chalcopyrite copper iron disulfide was studied in r²SCAN+D4, where its volume per atom equals 17.8 Å^3/atom. Experimentally, it has a volume of 18.22 Å³/atom (diffraction).

Cu3CdTi4O12 [#204] was studied in revPBE, where its formation energy per atom equals -1.89 eV atom⁻¹.